We ran r²SCAN on Mn2Fe3NiGe2 (P-4m2) and found that its max. atomic moment is 3.51 μB, its magnetisation μ_0M is 0.24 T, its absolute DOS spin polarization at E_F is 12 % and its energy of the lowest non-ferromagnetic order relative to the ferromagnetic state is -10.8 meV per magnetic atom.
We ran r²SCAN on YMn3B2 (#191) and found that its max. atomic moment is 2.39 μB, its magnetisation μ_0M is 1.07 T, its absolute DOS spin polarization at E_F is 53 % and its energy of the lowest non-ferromagnetic order relative to the ferromagnetic state is 44 meV per magnetic atom.
When Ba2Ru3O8 (C2/m) is calculated with r²SCAN, the max. atomic moment is 1.01 μB and the magnetisation μ_0M is 0.00 T.
When RbVO2 (#46) is calculated with r²SCAN+U, the max. atomic moment is 1.41 μB, the magnetisation μ_0M is 0.00 T and the energy of the lowest non-ferromagnetic order relative to the ferromagnetic state is -1 meV per magnetic atom.
When CrSn2O6 (P21/c) is calculated with r²SCAN+U+rVV10 (remark: the magnetic order is undecided), the max. atomic moment is 1.95 μB, the magnetisation μ_0M is 0.23 T, the absolute DOS spin polarization at E_F is 100 % and the energy of the lowest non-ferromagnetic order relative to the ferromagnetic state is 0.0 meV per magnetic atom.
We ran r²SCAN on BaWCu2 (#166) (remark: the magnetic order is undecided) and found that its max. atomic moment is 0.10 μB, its magnetisation μ_0M is 0.04 T and its absolute DOS spin polarization at E_F is 0.00 %.
When SnReCl6 (P-31c) is calculated with r²SCAN+rVV10, the max. atomic moment is 1.71 μB, the magnetisation μ_0M is 0.00 T and the energy of the lowest non-ferromagnetic order relative to the ferromagnetic state is -49 meV per magnetic atom.
We ran r²SCAN on Ba2NiAlN3 (Cmcm) and found that its max. atomic moment is 1.03 μB, its magnetisation μ_0M is 0.00 T and its energy of the lowest non-ferromagnetic order relative to the ferromagnetic state is -19 meV per magnetic atom.
When tetragonal Mn2B (I4/mcm) is calculated with r²SCAN, the max. atomic moment is 2.61 μB, the magnetisation μ_0M is 0.03 T and the absolute DOS spin polarization at E_F is 39 %.
When Y2RuO5 (#62) is calculated with r²SCAN, the max. atomic moment is 1.08 μB, the magnetisation μ_0M is 0.00 T and the energy of the lowest non-ferromagnetic order relative to the ferromagnetic state is -58 meV per magnetic atom.
When AgCuFeCrO4 (#25) is calculated with r²SCAN+U, the max. atomic moment is 3.97 μB and the energy of the lowest non-ferromagnetic order relative to the ferromagnetic state is -30.2 meV per magnetic atom.
When CaCu2O3 (#65) is calculated with r²SCAN+U+rVV10, the max. atomic moment is 0.59 μB, the magnetisation μ_0M is 0.00 T and the energy of the lowest non-ferromagnetic order relative to the ferromagnetic state is -168 meV per magnetic atom. In experiments on CaCu2O3 (Pmmn), the ordered moment is 0.2 μB (for Cu).
When VSb2Se7 (#12) is calculated with r²SCAN+rVV10 (remark: the magnetic order is undecided), the max. atomic moment is 1.82 μB, the magnetisation μ_0M is 0.09 T, the absolute DOS spin polarization at E_F is 45 % and the energy of the lowest non-ferromagnetic order relative to the ferromagnetic state is 0.0 meV per magnetic atom.
We ran r²SCAN on FeAl2 (#70) and found that its max. atomic moment is 1.72 μB, its magnetisation μ_0M is 0.42 T, its absolute DOS spin polarization at E_F is 32 % and its energy of the lowest non-ferromagnetic order relative to the ferromagnetic state is 11 meV per magnetic atom.
When SrBi2NiSe5 (#62) is calculated with r²SCAN, the max. atomic moment is 1.36 μB, the magnetisation μ_0M is 0.00 T and the energy of the lowest non-ferromagnetic order relative to the ferromagnetic state is -18 meV per magnetic atom.
When CoFeO(PO4) (Pnma) is calculated with r²SCAN+U, the max. atomic moment is 3.90 μB, the magnetisation μ_0M is 0.00 T and the energy of the lowest non-ferromagnetic order relative to the ferromagnetic state is -73 meV per magnetic atom.
We ran r²SCAN on K3Sr5Nb4V4O24 (#5) and found that its max. atomic moment is 1.13 μB and its magnetisation μ_0M is 0.00 T.
When Cu2CoSe3 (#9) is calculated with HSE06+D3 (remark: the magnetic order is undecided), the max. atomic moment is 2.31 μB, the magnetisation μ_0M is 0.10 T and the energy of the lowest non-ferromagnetic order relative to the ferromagnetic state is 43 meV per magnetic atom.
We ran r²SCAN+U on BaMnTaO5 (#12) (remark: the magnetic order is undecided) and found that its max. atomic moment is 4.23 μB, its magnetisation μ_0M is 0.23 T and its energy of the lowest non-ferromagnetic order relative to the ferromagnetic state is -4 meV per magnetic atom.
We ran r²SCAN on Cu2Al2O5 (#33) and found that its max. atomic moment is 0.65 μB, its magnetisation μ_0M is 0.00 T and its energy of the lowest non-ferromagnetic order relative to the ferromagnetic state is -2 meV per magnetic atom.
We ran r²SCAN on Ti2Cu3Al (P63/mmc) and found that its max. atomic moment is 1.09 μB, its magnetisation μ_0M is 0.43 T, its absolute DOS spin polarization at E_F is 4 % and its energy of the lowest non-ferromagnetic order relative to the ferromagnetic state is 74 meV per magnetic atom.
When BaLa3O3 (#5) is calculated with r²SCAN, the max. atomic moment is 0.31 μB, the magnetisation μ_0M is 0.00 T, the absolute DOS spin polarization at E_F is 4 % and the energy of the lowest non-ferromagnetic order relative to the ferromagnetic state is -6 meV per magnetic atom.
We ran r²SCAN+U on CuMgNi2O4 (#12) and found that its max. atomic moment is 1.65 μB and its magnetisation μ_0M is 0.00 T.
We ran r²SCAN+rVV10 on PtAlCrSe4 (#12) (remark: the magnetic order is undecided) and found that its max. atomic moment is 3.42 μB, its magnetisation μ_0M is 0.02 T, its absolute DOS spin polarization at E_F is 2 % and its energy of the lowest non-ferromagnetic order relative to the ferromagnetic state is 0.0 meV per magnetic atom.